Computed values

Pb3O4 (Pbam) (-1% biaxial strain in the (001) plane) was studied in optB88-vdW, where its me* equals 0.51 m₀.
Within PBEsol, Rb2Sn2SbBi (P3m1) (remark: doubtful) is found to have an εs of 17.
CrMo3 (Fm-3m) (P = 5 GPa) was studied in revTPSS, where its density of states N(E) averaged over approximately EF ± 0.2 eV equals 0.568 states/eV per atom.
Ti3Cu4 (I4/mmm) ((001) biaxial strain, ε = +1.2%) was studied in PBEsol+SOC, where its density of states N(E) averaged over approximately EF ± 0.2 eV equals 0.530 states/eV per atom, its largest on-site spin moment equals 0.277 Bohr magnetons and its maximum absolute site-resolved orbital moment m_orb equals 0.003 Bohr magnetons. In the lab, unstrained Ti3Cu4 (I4/mmm) shows an ordered moment of 0.17 μB (single crystal, for Ti, 5 K, single-crystal neutron diffraction).
Within rVV10+U, Sr2CoO3H (Immm) is found to have a total magnetic moment per atom of 0.3 μ_B/atom.
Within HSE06, RbTaP2O8 (C2/m) (remark: doubtful) is found to have a me* of 1.11 m₀.
Within LAK, 1T-platinum diselenide (P-3m1) is found to have a calculated band gap of 0.0 eV. In the lab, PtSe2 (1T, P-3m1) shows a band gap of 0.62 eV (film, bilayer, scanning tunneling spectroscopy).
Within r2SCAN, hexagonal lithium peroxide (+1.5% uniaxial strain parallel to [1-100]) is found to have a median optical transition energy E_med of 10.44 eV, an energy relative to the unstrained structure of 0.450 meV/atom and a stress along the uniaxial loading direction (positive for tension) of 2.492 GPa.
Within M06-SX, MnPdSeS3 (Cm) is found to have a total magnetic moment per atom of 0.5 μ_B/atom.
Mg4Zr4NiPd7 (Cm) was studied in HSE06, where its mean atomic volume equals 18 A^3/atom.
Within SevenNet-l3i5 (machine-learned potential), RbNiF6 (R-3m) is found to have an elastic modulus C44 of 5.46 GPa, a Poisson's ratio (Hill) of 0.348, a longitudinal sound velocity vl (polycrystalline) of 3.669 km s⁻¹, a vt (polycrystal) of 1.773 km s⁻¹ and a Debye temperature ΘD from the average sound velocity of 236.7 K.
Ta8Ru3Zn (P4/mmm) (P = 8 GPa) was studied in LDA, where its calculated band gap equals 0.0 eV.
Within r2SCAN, Re5Fe (Cmmm) (at the lattice parameters of Mn5Fe) (remark: doubtful: two programs disagree under PBEsol) is found to have a density of states N(E) averaged over approximately EF ± 0.2 eV of 0.886 states/eV per atom.
NiPtCu3 (Imm2) was studied in r2SCAN, where its mean atomic volume equals 12 A^3/atom.
NiNbGe2 (P4/nmm) (spin-paired calculation) was studied in AM05 (remark: doubtful: the average over energy may be far from the value at the Fermi level itself, and can even change the other way), where its density of states N(E) averaged over approximately EF ± 0.4 eV equals 0.613 states/eV per atom.
Within DD-r²SCANH, thiourea (CH4N2S) phase VI (P = 4 GPa) is found to have a calculated band gap of 5.2 eV.
VMnFeMg (F-43m) was studied in r2SCAN (remark: doubtful), where its calculated band gap equals 0.0 eV.
Within HSE06, La2GaTe (P4/mmm) is found to have a formation enthalpy of -1.2 eV per atom.
Within LDA, Sn3Te4 (R-3m) (ε_biax = +1.5% in the (0001) plane, all other strains zero) is found to have a density of states N(E) averaged over approximately EF ± 0.2 eV of 0.291 states/eV per atom, an energy relative to the unstrained structure of 4.439 meV/atom and a ⟨σ∥⟩ (tension positive) of 1.468 GPa.
Nb5Ru (P4/mmm) (-1% biaxial strain in the (001) plane) was studied in PBEsol, where its density of states N(E) averaged over approximately EF ± 0.2 eV equals 0.712 states/eV per atom, its energy relative to the unstrained structure equals 4.355 meV/atom and its ⟨σ∥⟩ (tension positive) equals -3.723 GPa.
Within PBEsol, MgHg3S2Se2 (R3m) ((0001) biaxial strain, ε = -2%) is found to have a R at 589 nm of 27.83 %, a real part of the complex refractive index at 589 nm of 3.075, a k at 589 nm of 0.662, a real part of the complex refractive index at 193 nm of 2.078 and a k at 193 nm of 1.669.
Within r2SCAN, AgInPb5 (P4/mmm) is found to have a density of states N(E) averaged over approximately EF ± 0.2 eV of 0.491 states/eV per atom.
Within r²SCAN+D3(BJ), W3Se3S2Te (Cm) is found to have a mean atomic volume of 20 A^3/atom.
Within LDA, Sb4TeSe3Cl4 (P3m1) ((0001) biaxial strain, ε = -2.4%) is found to have a harmonic mean of the directional hole effective masses of 0.471 m₀, an energy relative to the unstrained structure of 7.043 meV/atom and a ⟨σ∥⟩ (tension positive) of -1.760 GPa.